Computed values

Compound; Space group; Case; Functional; Remark; Result; measured
Cd2SnO4; Pbam; Zn substituting for Sn, 1 in 4; DFT-PBEsol; -; "total spin magnetic moment of the cell 2 μB; largest local magnetic moment (spin contribution) 0.270 μB"; -
monoclinic Mg-Sn-Bi compound Mg6Sn5Bi; No. 12; -; hybrid DFT (HSE06); -; average DOS within approximately ±0.4 eV of the Fermi level 0.362 states/eV per atom; -
(1 1 0)-oriented orthorhombic TaYN2O surface; No. 26; t_film = 9.4 Å; DFT-PBEsol; -; computed band gap Eg 2.4 eV; bulk TaYN2O (alloy, Pnma): band gap 2.1 eV (diffuse reflectance)
tetragonal yttrium scandium nitride (YSc2N3); No. 129; -; PET-OMAD-S (machine-learned potential); -; mean atomic volume 12 Å³ per atom; -
WCrB; Pnma; (001) surface, 10.6 Å film; DFT (r2SCAN); -; workfunction 4.5 eV; -
monoclinic GaSr2SbP; No. 11; -; DFT (r2SCAN); -; mean atomic volume 30 Å³ per atom; -
(10-11)-oriented corundum-type vanadium sesquioxide surface; -; t_film = 4.0 Å; DFT-PBEsol; -; magnetization M 0.0 μ_B/atom; -
(11-20)-oriented rhombohedral Mg-Y-Bi compound Mg3Y4Bi surface; No. 166; t_film = 13.3 Å; DFT (r2SCAN); -; average DOS within approximately ±0.2 eV of the Fermi level 0.927 states/eV per atom; -
orthorhombic vanadium molybdenum tantalum sulfide (VMo2TaS8); No. 25; point defect W_Mo (site 2 of 2), 1 out of 4; PBEsol+DMFT; -; "largest screened d-shell local moment in the paramagnetic phase 0.300 μB; largest instantaneous d-shell moment m_inst 1.799 μB"; -
chalcopyrite zinc germanium arsenide; No. 122; point defect Se_Ge, 1 out of 8; DFT (r2SCAN); -; "a-axis length 5.694 Å; c 11.29 Å; average distance from the dopant site to its 4 nearest neighbors 2.637 Å; volume change per atom 1.519 %"; -
Sn4Se3S; Cm; -; M06-SX; doubtful: it includes the strain energy of another functional's geometry; alloy formation enthalpy from the Cmcm parent compounds SnSe and SnS -0.857 meV atom⁻¹; -
zirconium niobium carbide (ZrNb2C2); -; (100) film, slab thickness of about 10 Å, indexed in the ordered cell, C atoms nearest the surface replaced with Si; HISS; -; average DOS within approximately ±0.2 eV of the Fermi level 0.330 states/eV per atom; -
hexagonal Nb4B2SnAs; No. 187; vanadium at the Nb position (site 1 of 2), 1 out of 16; r2SCAN+SOC; -; average DOS within approximately ±0.4 eV of the Fermi level 0.348 states/eV per atom; -
Ca2Ni; Cmcm; (001) surface, 9.9 Å film; HISS; -; average DOS within approximately ±0.2 eV of the Fermi level 0.525 states/eV per atom; -
orthorhombic potassium silver vanadium sulfide (K2AgVS4); No. 70; (0 1 0) facet, t_film = 16.1 Å; hybrid DFT (HSE06); -; electron affinity (EA) 3.6 eV; -
trigonal titanium tin platinum selenide (TiSnPt2Se8); No. 156; point defect Ga_Sn, 1 out of 4; r2SCAN+D3(BJ); -; "a-axis length 3.713 Å; c 22.21 Å; average distance from the dopant site to its 6 nearest neighbors 2.595 Å; volume change per atom -2.478 %"; -